Simulation summary

DFT (r2SCAN) run on BaSrPdGa [R3m] finished: volumetric mass density = 4.537 g/cm^3, nearest-neighbor distance averaged over all atoms = 2.958 Å, lattice parameter a = 4.468 Å, lattice constant c = 25.47 Å, avg. NN distance at the Pd site (3 neighbors) = 2.580 Å
DFT (r2SCAN) run on rock-salt InN [Fm-3m] finished: volume = 12.7 A^3/atom; vs experiment: InN (P63mc): volume = 15.39 Å³/atom (diffraction)
DFT (r2SCAN) run on LiICl2 [P6_3/mmc] finished: lattice parameter a = 4.064 Å, lattice constant c = 15.31 Å, volumetric mass density = 3.105 g/cm^3, nearest-neighbor distance averaged over all atoms = 2.597 Å
hybrid DFT (HSE06) run on L12-ordered CoPt3 finished: lowest zone-centre optic mode frequency (negative when imaginary) = 115.0 1/cm
SCAN run on CdInAlTe4 [I-4], at the lattice parameters of ZnInAlTe4 finished: theoretical band gap = 1.44 eV
PBEsol+D3 run on Cs2GeP2 [Ibam] finished: theoretical band gap = 0.98 eV
DFT-PBEsol run on Ag3NbSe4 [P-43m] finished: elastic stiffness constant C44 = 8.50 GPa, Poisson's ratio νH in the Hill approximation = 0.293, polycrystalline longitudinal sound velocity = 2.822 km/s, isotropic aggregate VS = 1.527 km/s, Debye temperature from elastic constants = 166.8 K
DFT-PBEsol run on Nb2Ti3Ir [R-3m] finished: ΔEf = -0.33 eV atom⁻¹
BLYP run on barium oxide (BaO) [P6_3/mmc], wurtzite starting geometry finished: theoretical Eg (direct) = 2.367 eV; vs experiment: BaO (NaCl type, Fm-3m): smallest direct gap = 3.98 eV (single crystal, 2 K, direct gap at X point)
DFT-PBEsol run on divanadium carbide (V2C) [R-3m] finished: lowest zone-centre optic mode frequency (negative when imaginary) = 252.5 1/cm
r²SCAN+rVV10 run on Co2SbAsS2 [P2_1], +3% uniaxial deformation along [001], cell otherwise fixed finished: theoretical band gap = 0.70 eV
DFT-PBEsol run on Mg3Ti4Al [P4/mmm], at the lattice parameters of Mg3Sc4Al (remark: doubtful) finished: theoretical band gap = 0.00 eV
hybrid DFT (HSE06) run on Eu2PdPtGe6 [Amm2] finished: volume = 20.3 A^3/atom
hybrid DFT (HSE06) run on ZnY3N [Pmmm] finished: lowest zone-centre optic mode frequency (negative when imaginary) = 67.23 1/cm
PET-OMAD-S (machine-learned potential) run on TaRhAu2 [P4/mmm] (remark: doubtful: it relaxed to a cell whose proportions differ from the given one's by over 8%) finished: elastic stiffness constant C44 = 64.26 GPa, Poisson's ratio νH in the Hill approximation = 0.432, polycrystalline longitudinal sound velocity = 3.847 km/s, isotropic aggregate VS = 1.327 km/s, Debye temperature from elastic constants = 178.3 K
GFN1-xTB (tight binding) run on Ge2Si3 [R3m] finished: volume = 22.9 A^3/atom
PET-OMAD-S (machine-learned potential) run on MgBe3S2Te2 [R3m] finished: elastic stiffness constant C44 = 16.00 GPa, Poisson's ratio νH in the Hill approximation = 0.309, polycrystalline longitudinal sound velocity = 4.948 km/s, isotropic aggregate VS = 2.599 km/s, Debye temperature from elastic constants = 318.4 K
DD-PBE0 run on CsMgAuSe2 [Cmme] finished: theoretical band gap = 3.55 eV
rev-vdW-DF2 run on Ag6InSn [Fm-3m] finished: theoretical band gap = 0.00 eV
HISS+SOC run on calcium carbonate (CaCO3) [C2/m] finished: theoretical band gap = 7.28 eV
MS2 run on TiGeO4 [I-4m2] (remark: doubtful: it includes the strain energy of another functional's geometry) finished: ΔEf = -2.38 eV atom⁻¹
DFT (LDA) run on AlGaSnI6 [R3], +1% [1-100] uniaxial strain finished: theoretical band gap = 1.97 eV
r²SCAN-L run on OsPdSb [F-43m] finished: volume = 18.9 A^3/atom
DFT-PBEsol run on SrCaAuSb [F-43m] finished: directionally averaged hole effective mass (harmonic mean) = 0.095 m_e, Voigt–Reuss–Hill shear modulus = 24.61 GPa, Hill-averaged Young's modulus = 62.78 GPa, elastic stiffness constant C11 = 92.88 GPa, elastic stiffness constant C12 = 23.54 GPa
hybrid DFT (HSE06) run on Ag4RhCu [I422] finished: theoretical band gap = 0.00 eV
hybrid DFT (HSE06) run on Mo3W3Pt2 [R32] finished: volume = 15.4 A^3/atom
DFT (r2SCAN) run on Mo3Au2 [I4/mmm] finished: average DOS within approximately ±0.2 eV of the Fermi level = 0.650 states/eV per atom
MACE-MPA-0 (machine-learned potential) run on TiZrCu2 [P4mm], at the lattice parameters of HfZrCu2 finished: lowest zone-centre optic mode frequency (negative when imaginary) = 121.2 1/cm
DFT-PBEsol run on CdHg2Zn2S5 [I-4m2], on the lattice of CdHg2Zn2Se5 finished: theoretical band gap = 0.25 eV
DFT-PBEsol run on GaAl4N5 [Imm2] finished: lowest zone-centre optic mode frequency (negative when imaginary) = 154.1 1/cm, direction-averaged optical dielectric constant = 4.861, static refractive index n(0) averaged over directions = 2.205
GW (G0W0@PBEsol) run on Bi2PbSnO6 [R-3] finished: theoretical Eg (direct) = 2.604 eV
DFT (r2SCAN) run on MgAuGa [F-43m] finished: volumetric mass density = 8.121 g/cm^3, nearest-neighbor distance averaged over all atoms = 2.683 Å, lattice parameter a = 6.197 Å, avg. NN distance at the Ga site (4 neighbors) = 2.683 Å